Formula	Space group	Case	Functional	Remark	Result	experiment
SnGeO4	P2/c	+2% biaxial strain in the (001) plane, other dimensions held	SCAN	-	calculated energy gap 1.25 eV	-
La2MnSnO6	C2/m	-2% uniaxial strain along [100]	PET-OMat-S (machine-learned potential)	-	strain energy E_s 2.419 meV/atom; σ_uniaxial (tensile > 0) -2.798 GPa	-
Mg2TiGeO6	R3	-	SevenNet-l3i5 (machine-learned potential)	without LO-TO splitting	maximum zone-center phonon frequency (no LO-TO splitting) 676 cm-1	-
Pb2ZrTiO6	Fm-3m	at 7.5 GPa	PBE0	-	calculated energy gap 4.54 eV	-
berndtite (SnS2)	P-3m1	+1% uniaxial strain along [1-100]	GW (G₀W₀@PBE)	-	calculated minimum direct energy gap 2.469 eV	unstrained SnS2 (P-3m1): smallest direct gap 2.88 eV (optical measurement)
ScGaAl2N4	P-42m	-	SevenNet-0+D3(BJ) (machine-learned potential)	-	stiffness matrix element C44 104.7 GPa	-
Si5CGe4	R3m	-	DFT (r2SCAN)	-	volume 19.1 Å³/atom	-
Hf5ZrCN5	P3m1	at 8 GPa	DFT (r2SCAN)	-	calculated energy gap 0.00 eV	-
MnFe6Pt	P4/mmm	-	DFT (r2SCAN)	-	net spin moment 2.62 Bohr magnetons per atom	-
TaMo3S8	P-6m2	-	PBE+D3(BJ)	-	volume 17.6 Å³/atom	-
SnGe2Si5	P3m1	at 2 GPa	DFT-PBEsol	-	volume 21.7 Å³/atom	-
CuGaO2	Cmc2_1	-	rev-vdW-DF2	-	volume 11.7 Å³/atom	CuGaO2 (R-3m): volume 11.32 Å³/atom (diffraction)
ZnO	F-43m	-	DFT (LDA)	-	electron band mass 0.12 m0	ZnO (P63mc): electron mass 0.28 m_e (density-of-states)
GeSc2Se2Te2	R3m	-	DFT (LDA)	-	N(E) within ~0.2 eV of E_F 0.246 states/eV per atom	-
ScAuGe	F-43m	-	DFT-PBE	-	volume 20.7 Å³/atom	ScAuGe (P63mc): volume 18.34 Å³/atom (diffraction)
double perovskite Ba2YNbO6	-	+1% biaxial strain in the (111) plane	RPBE	-	volume 16.1 Å³/atom	unstrained Ba2YNbO6 (Fm-3m): volume 14.99 Å³/atom (diffraction)
WTiO4	P2_1/c	+2% uniaxial strain along [100]	PET-OMat-S (machine-learned potential)	-	strain energy E_s 2.102 meV/atom; σ_uniaxial (tensile > 0) 3.173 GPa	-
ZrVN2	Pmmn	-	DFT-PBE	-	net spin moment 0.28 Bohr magnetons per atom	-
AgIn	P-6m2	+4.5% biaxial strain in the (0001) plane, other dimensions held	DFT-PBEsol	-	N(E) within ~0.2 eV of E_F 0.327 states/eV per atom; Fermi-surface average of v_F 11.16 10⁵ m/s; strain energy E_s 32.43 meV/atom; mean in-plane stress σ_∥ (positive = tensile) 4.948 GPa	-
AuGaSSe	R3m	-	SevenNet-l3i5 (machine-learned potential)	-	lowest optical-branch frequency at the BZ center (negative for an imaginary mode) -72.37 cm-1	-
Pd3Au3In2	R-3m	-	MACE-MPA-0 (machine-learned potential)	without LO-TO splitting	maximum zone-center phonon frequency (no LO-TO splitting) 154 cm-1	-
Cs2PbSnCl6	P4/m	-3% uniaxial strain along [110]	DFT-PBE	-	electron band mass 0.27 m0	-
Pb3SnRu2O9	P4/mmm	-	DFT-PBEsol	-	cell parameter a 3.983 Å; c-axis length 11.96 Å; ρ_calc 9.511 g/cm^3; avg. NN distance r_NN 2.133 Å; shortest O nearest-neighbour distance 1.933 Å; maximum first-shell bond length around oxygen 2.080 Å	-
GaAlBN3	P3m1	-	DFT-PBE	-	electron band mass 0.40 m0	-